With HSE06@PBE, we obtain for InAlPAs in P3m1 ((0001)-plane biaxial strain: -2.4%) a calculated minimum vertical band gap of 1.234 eV. With DFT (LDA), we obtain for Cd4Se3Te in P3m1 ((0001)-plane biaxial strain: -1.2%) (remark: doubtful: the gap is so narrow that the bands may be crossed or inverted) a calculated minimum vertical band gap of 0.039 eV. Calculations on SiSSe in I2_12_12_1 (fixed GeSSe cell) with HSE06@PBE yield a calculated minimum vertical band gap of 3.503 eV. Calculations on In4TeSeS2 in P3m1 with r2SCAN+D3(BJ) yield a calculated minimum vertical band gap of 0.398 eV. Calculations on TaVO5 in Pm with mBJ yield a calculated minimum vertical band gap of 2.079 eV. With PW91, we obtain for tetragonal ZrO2 ((001)-plane biaxial strain: -3%) a calculated minimum vertical band gap of 4.330 eV. When ZrO2 (tetragonal, P42/nmc) is measured, the smallest direct gap is 5.87 eV (film, nanostructure, 5 nm layers in Al2O3 nanolaminate, Al2O3 absorption subtracted, optical transmission and reflection). Calculations on Ga3AlB2N6 in Cm (at a pressure of 10 GPa) with HSE06@PBE yield a calculated minimum vertical band gap of 4.334 eV. With r2SCAN+D3(BJ), we obtain for W4Se5Te3 in Pm a calculated minimum vertical band gap of 1.103 eV. Calculations on CdZn2O3 in Cmc2_1 with HSE06@PBE yield a calculated minimum vertical band gap of 1.752 eV. Calculations on SnPF in P3m1 (fixed SnAsF cell) with DFT (LDA) yield a calculated minimum vertical band gap of 0.957 eV. With HSE06@PBE, we obtain for Sn2GeSiO8 in Cmmm (ε_[010] = +1.5%, uniaxial) a calculated minimum vertical band gap of 3.187 eV. Calculations on NaH2OCl in Cmcm with HSE06@PBE yield a calculated minimum vertical band gap of 6.645 eV. Calculations on SnSi7C8 in Pm with HSE06@PBE yield a calculated minimum vertical band gap of 2.539 eV. Calculations on BaSnGe3O9 in P-6c2 (biaxially strained by +3.6% in the (10-10) plane, cell otherwise fixed) with PBE+D3 yield a calculated minimum vertical band gap of 2.510 eV. Calculations on 4H-SiC (starting from the P63mc structure) with rev-vdW-DF2 yield a calculated minimum vertical band gap of 3.438 eV. Measurements on SiC (3C, F-43m) find a smallest direct gap of 6.0 eV (298 K). With HSE06@PBE, we obtain for Cs2HfS3 in P2_1/m a calculated minimum vertical band gap of 2.548 eV. Calculations on SiGe in Cm (biaxially strained by +1.6% in the (001) plane, cell otherwise fixed) with HSE06@PBE yield a calculated minimum vertical band gap of 1.046 eV. Calculations on WS2 in P6_3/mmc ((0001)-plane biaxial strain: +1.2%) with GFN1-xTB (tight binding) yield a calculated minimum vertical band gap of 1.954 eV. Experiment gives unstrained WS2 (P63/mmc) a smallest direct gap of 1.97 eV (spectroscopic ellipsometry). Calculations on SiGe5 in I-4m2 (at a pressure of 4.5 GPa) with GW (G0W0 from PBE) yield a calculated minimum vertical band gap of 0.849 eV. Calculations on InGaP2 in P3m1 with DFT-PBE yield a calculated minimum vertical band gap of 0.498 eV. In experiments on InGaP2 (alloy, F-43m), the band gap is 1.9 eV (295 K). With GW (G0W0 from PBEsol), we obtain for cubic perovskite PbSnO3 a calculated minimum vertical band gap of 3.221 eV. As measured, PbSnO3 (Fd-3m) has a band gap of 2.8 eV (powder, UV-vis diffuse reflectance). With vdW-DF-C09, we obtain for WMo3S8 in Pmm2 (at a pressure of 3 GPa) a calculated minimum vertical band gap of 1.325 eV. With HSEsol, we obtain for Cd3S2Se in Imm2 a calculated minimum vertical band gap of 1.735 eV. Calculations on TiF2Cl2 in Cmmm with PBE0 yield a calculated minimum vertical band gap of 3.388 eV.